Simulation summary

HSE06+D3 gives GaOCl in Pca21 a calculated least direct gap of 4.37 eV, a calculated band gap with spin-orbit coupling of 4.36 eV, a density of 3.42 g/cm³ and an energy above competing phases of 1 meV/atom. HSE06 predicts that ZnV2O6 in Ccce has a calculated least direct gap of 2.81 eV. In the lab, ZnV2O6 (C2/m) shows a smallest direct gap of 2.6 eV (powder, diffuse reflectance). HSE06 predicts that GaGeMgN3 in Cm has a calculated least direct gap of 3.23 eV and a calculated band gap with spin-orbit coupling of 3.23 eV. HSE06 predicts that BaCd2Te3 in Pmn21 has a calculated least direct gap of 1.83 eV. HSE06 gives AlLaS3 in Pna2_1 a calculated least direct gap of 3.46 eV and a calculated band gap with spin-orbit coupling of 3.40 eV. HSE06 gives Cs2NaLaH6 in Fm-3m a calculated least direct gap of 3.42 eV, a calculated band gap with spin-orbit coupling of 3.20 eV, a density of 3.30 g/cm³ and an energy above competing phases of 130 meV/atom. HSE06 gives AlAs4Li in F222 a calculated least direct gap of 1.93 eV. r²SCAN+U gives MoO8V2 in Pmn2_1 a calculated least direct gap of 2.00 eV. HSE06 gives Ba2C3 in C2/m a calculated least direct gap of 0.79 eV and a calculated band gap with spin-orbit coupling of 0.80 eV. HSE06 predicts that PtSO4 in C2/c has a calculated least direct gap of 3.66 eV. HSE06 gives Cd2Zn2PSeSBr in P2221 a calculated least direct gap of 2.02 eV. HSE06 predicts that Li3CuMgBeAl4Se2S8 in P1 has a calculated least direct gap of 4.08 eV and a calculated band gap with spin-orbit coupling of 4.07 eV. HSE06 gives CaAl12O19 in P63/mmc a calculated least direct gap of 6.39 eV. HSE06 gives Na2O6TeTi in R3 a calculated least direct gap of 4.51 eV. HSE06 predicts that GdO9Ta3 in P2_1/m has a calculated least direct gap of 5.05 eV and a calculated band gap with spin-orbit coupling of 4.84 eV. HSE06 gives Ag3Pr3Sb4 in I-43d (remark: 4f levels left out) a calculated least direct gap of 0.92 eV and a calculated band gap with spin-orbit coupling of 0.63 eV. HSE06 gives Ba2TaAs3 in C2/c a calculated least direct gap of 0.97 eV. HSE06+D3 gives As2Cs6Se7 in P2_1 a calculated least direct gap of 1.96 eV, a calculated band gap with spin-orbit coupling of 1.86 eV, a density of 4.36 g/cm³ and an energy above competing phases of 16 meV/atom. r2SCAN predicts that CrNb4Te4 in I4/m (no spin) has a calculated least direct gap of 0.49 eV. HSE06 predicts that AsBa4BrTe2 in I4/mmm has a calculated least direct gap of 1.40 eV and a calculated band gap with spin-orbit coupling of 1.28 eV. HSE06 predicts that CaCd3S4 in Pmn21 has a calculated least direct gap of 2.82 eV and a calculated band gap with spin-orbit coupling of 2.81 eV. HSE06 gives BaO6TeTi in P312 a calculated least direct gap of 4.19 eV and a calculated band gap with spin-orbit coupling of 4.18 eV. HSE06 predicts that gallium sesquitelluride (Ga2Te3) in C222_1 has a calculated least direct gap of 1.04 eV and a calculated band gap with spin-orbit coupling of 0.87 eV. Measurements on Ga2Te3 (F-43m) find a band gap of 1.1 eV (298 K). HSE06 predicts that ordered Hg0.5Cd0.25Zn0.25S in I-42m has a calculated least direct gap of 1.37 eV. r²SCAN+D4 predicts that beta-copper monoiodide in P-3m1 has a calculated least direct gap of 2.14 eV. As measured, CuI (sphalerite, F-43m) has a band gap of 3.06 eV (298 K). HSE06+D3 gives ordered GaSb0.5As0.5 in I-42d a calculated least direct gap of 1.28 eV, a calculated band gap with spin-orbit coupling of 1.11 eV, a density of 5.65 g/cm³ and an energy above competing phases of 17 meV/atom. When GaSb0.5As0.5 (alloy, F-43m) is measured, the band gap is 0.81 eV. HSE06 predicts that silicon(IV) oxide (SiO2) in P3_121 has a calculated least direct gap of 8.15 eV. In experiments on SiO2 (P42/mnm), the optical gap is 8.75 eV (single crystal, 290 K, optical absorption threshold). HSE06 gives Ag6GeO4(SO4) in I41/amd a calculated least direct gap of 0.88 eV, a calculated band gap with spin-orbit coupling of 0.87 eV, a density of 6.27 g/cm³ and an energy above competing phases of -2 meV/atom. HSE06 gives TiSi2O6 in C2 a calculated least direct gap of 6.18 eV. HSE06 predicts that Ge2LiP3Si in Pmc2_1 has a calculated least direct gap of 1.90 eV and a calculated band gap with spin-orbit coupling of 1.71 eV. r2SCAN gives Ba9N2Pd6 in R-3 a calculated least direct gap of 0.61 eV. HSE06 gives AsNbO4 in Pnma a calculated least direct gap of 4.03 eV.